Simulation summary

Within r²SCAN+rVV10+SOC, a (100)-oriented surface of Pd<sub>4</sub>PtTa<sub>2</sub> (No. 12) (13.3 Å slab) is found to have a density of states within about 0.2 eV of the Fermi level of 0.568 states/eV per atom.
A neutral Ag vacancy (site 2 of 2) in Ag₂MnAlS₄ (I4̄) (32-atom cell, chemical potentials of the pure elements) was studied in PBEsol, where its formation energy equals 0.8 eV.
Within HSE06+D3(BJ), a neutral S-on-Pt antisite defect (next to 3 S and 3 Se) in Pt<sub>3</sub>S<sub>4</sub>Se<sub>4</sub>Sn (No. 8) (36 atoms per supercell, pure elements as reference) (remark: doubtful: it includes the strain energy of another functional's geometry) is found to have a formation energy of 3.0 eV.
Within HSE06, the (100) surface of Ta4Mo (I4/m) (14.6 Å film) (remark: doubtful: it includes the strain energy of another functional's geometry) is found to have a surface energy of 3.1 J/m2.
Within MACE-MPA-0 (machine-learned potential), a neutral W-on-Pt antisite defect (site 1 of 2) in Ir<sub>4</sub>Mo<sub>5</sub>Pt<sub>2</sub>W (No. 25) (48 atoms per supercell, pure elements as reference) is found to have a formation energy of 1.4 eV.
A neutral K monovacancy in CsK<sub>2</sub>O<sub>2</sub>Rh (No. 139) (30 atoms per supercell, pure elements as reference) was studied in PBEsol, where its formation energy equals 1.5 eV.
Al<sub>4</sub>InP<sub>3</sub>Sb<sub>2</sub> (No. 160) was studied in r²SCAN, where its volume equals 25 Å³/atom.
H<sub>6</sub>Na<sub>2</sub>O<sub>6</sub>Pt (No. 147) was studied in HSE06+D3, where its calculated smallest direct gap equals 4.577 eV.
A Na dopant on a Ba site (20-fold site) in β-K2SO4-type dibarium silicate (1-in-8 replacement) was studied in BEEF-vdW, where its net spin moment of the cell equals 0.998 μB and its largest spin moment on one atom equals 0.230 μB.
A (110)-oriented surface of MnNbRuTi (No. 216) (8.6 Å slab) was studied in PBEsol, where its work function equals 4.6 eV.
Within r²SCAN, the neutral At self-interstitial in AtOTl<sub>3</sub> (No. 194) (30 atoms per supercell, pure elements as reference) is found to have a formation energy of 1.7 eV.
Within SevenNet-l3i5 (machine-learned potential), an O dopant on a S site in stannite-type AZTS (1-in-16 replacement) is found to have a substitution energy of -0.7 eV.
A (110)-oriented surface of Mg<sub>2</sub>N<sub>2</sub>Zn (No. 139) (6.6 Å slab) was studied in r²SCAN, where its electron affinity equals 3.2 eV.
Within PBEsol+DMFT, As<sub>2</sub>CrHf (No. 164) is found to have a largest lasting moment of a d shell in the paramagnet of 3.264 μB and a largest instantaneous moment of a d shell of 3.520 μB.
A Te dopant on a Se site (next to 3 Bi) in Ba<sub>2</sub>Bi<sub>2</sub>Se<sub>5</sub> (No. 164) (1-in-20 replacement) was studied in DD-RSH-CAM, where its calculated widest gap near the Fermi level equals 1.052 eV and its calculated gap between filled and empty levels equals 1.052 eV.
A neutral Ti-on-Hf antisite in HfZrTi3N5 (I4mm) (50-atom cell) was studied in SG4, where its density of states within about 0.4 eV of the Fermi level equals 0.422 states/eV per atom.
A (110)-oriented surface of Al<sub>3</sub>Co<sub>2</sub>Rh (No. 123) (8.2 Å slab) was studied in BEEF-vdW (remark: doubtful: it includes the strain energy of another functional's geometry), where its surface energy equals 2.1 J/m2.
Within r²SCAN, a Sn dopant on an Al site in AlRuZr (No. 157) (1-in-9 replacement) is found to have a lattice constant a of 7.346 Å, a lattice constant c of 3.307 Å, a mean distance from the doped site to its 4 nearest neighbours of 2.715 Å and a change in volume per atom of 1.238 %.
Within PBEsol, AsCu<sub>5</sub>Pt<sub>6</sub> (No. 71) (remark: without LO-TO splitting) is found to have a highest zone-center phonon of 233 cm-1.
Au<sub>2</sub>V<sub>3</sub> (No. 139) was studied in HSE06, where its density of states within about 0.4 eV of the Fermi level equals 0.543 states/eV per atom.
A (10-10)-oriented surface of Al<sub>3</sub>Hf<sub>2</sub>Ti (No. 194) (9.2 Å slab) was studied in r²SCAN, where its mean distance to the nearest neighbour equals 2.751 Å, its distance between the film's outermost nuclei equals 8.268 Å and its shortest distance between two atoms equals 2.565 Å.
A (110)-oriented surface of BiCdClS<sub>2</sub> (No. 12) (11.3 Å slab) was studied in r²SCAN+D3(BJ), where its calculated band gap equals 2.4 eV.
MoS<sub>2</sub>Se<sub>2</sub>Ti (No. 6) was studied in MS0, where its density of states within about 0.4 eV of the Fermi level equals 0.197 states/eV per atom.
A (110)-oriented surface of ferrous fluoride (No. 12) (9.2 Å slab) was studied in PBEsol (remark: not the ground state), where its electron affinity equals 4.5 eV.
Within r²SCAN, caesium silver bismuth chloride (No. 87) (remark: doubtful) is found to have a hole mass (harmonic mean over directions) of 0.416 m_e.
The (11-20) surface of SnC (R-3m) (3.5 Å film) was studied in LDA, where its work function equals 4.0 eV.
Within HSE06, Au<sub>2</sub>Si<sub>2</sub>Y (No. 139) is found to have a density of states within about 0.4 eV of the Fermi level of 0.205 states/eV per atom.
A (100)-oriented surface of Ag<sub>2</sub>In<sub>5</sub>Sr (No. 71) (11.0 Å slab) was studied in PET-MAD-S 1.6 (machine-learned potential), where its surface energy equals 0.6 J/m2.
Within PET-OMat-S (machine-learned potential), a neutral Al-on-Y antisite in Mg3Y3PdCuAl (P3) (27-atom cell, from the pure elements) is found to have a formation energy of 0.9 eV.
Within GAM, Ge2ZnO2BrCl (P-1) (remark: doubtful: it includes the strain energy of another functional's geometry) is found to have an energy of mixing from Ge2ZnO2Cl2 and Ge2ZnO2Br2 in the C2/m structure of 0.561 meV/atom.
Within HSE06, BaBe<sub>2</sub>N<sub>2</sub> (No. 140) is found to have a lattice constant a of 5.632 Å, a lattice constant c of 8.390 Å, a density of 4.576 g/cm³, a mean distance to the nearest neighbour of 1.902 Å and a shortest distance between two atoms of 1.636 Å. Experimentally, it has a = 5.665, c = 8.394 Å (powder, Rietveld refinement).
Within r²SCAN, a (100)-oriented surface of CaSi<sub>2</sub>Zn<sub>2</sub> (No. 139) (6.3 Å slab) is found to have a work function of 4.1 eV.